rSCAN predicts that aphthitalite (K3NaO8S2) (+2.4% (10-10) biaxial strain) (remark: doubtful) has a harmonic mean of the directional hole effective masses of 4.465 m_0.
In the lab, Ni2V (Immm) shows a volume of 11.57 Å³/atom (diffraction). PBE predicts that tetragonal Ni2V [I4/mmm] has a mean atomic volume of 11.6 Å3/atom.
revPBE gives beta-HNi a mean atomic volume of 6.5 Å3/atom.
PBEsol gives cubic CuH3Sr [Pm-3m] (remark: without LO-TO splitting) a maximum zone-center phonon frequency (no LO-TO splitting) of 1022 cm-1.